crystal & space group & system & functional & calculated smallest direct band-gap energy E$_{g}$,dir [eV] & expt. \\
\hline
BaHgSe$_{2}$ & #26 & structure relaxed with r2SCAN+rVV10 & PBE0 & 2.20 & band gap 1.56 eV (optical diffuse reflectance spectroscopy) \\